- PtSSe (P3m1), H_i^× defect, periodic cell with 24 atoms: HSE06 hybrid DFT (remark: doubtful) total magnetization of the cell 0.000 μB, max. atomic spin moment m_s 0.000 μB
- In6Se5S (Cm), sheet, 2 layers: PBE+D3(BJ) (remark: doubtful) ionization potential 5.65 eV
- TiSSe (P3m1): PBE+D3(BJ) density of states within about 0.4 eV of the Fermi energy 0.275 states/eV per atom
- WNbS2Te2 (P-6m2), Ga_W defect, 1 in every 4 substituted: rev-vdW-DF2 unit-cell parameter a 3.395 angstrom, cell length c 13.30 angstrom, ⟨d⟩ from the doped site to its 6 NNs 2.826 angstrom, atomic volume change ΔΩ/Ω_0 1.386 %
- RbCsO6Cl2 (R3m), V_Cl^× defect (site 2 of 2), 30-atom supercell, referenced to the pure elements: r2SCAN meta-GGA (remark: doubtful: it includes the strain energy of another functional's geometry) defect formation energy 1.66 eV
- (0 0 1)-oriented Be2Na2O3 surface (P21/c), film 7.4 angstroms in thickness: r²SCAN+D3(BJ) surface energy 1.18 J/m2
- InCu3O2 (R-3m), neutral In vacancy, 24-atom cell, from the pure elements: PBE+rVV10L (remark: doubtful: it includes the strain energy of another functional's geometry) defect formation energy 0.44 eV
- beta-Sn: MACE-MPA-0 (machine-learned potential) volume 28.4 Å3/atom [lab value: volume = 27.05 Å³/atom (diffraction)]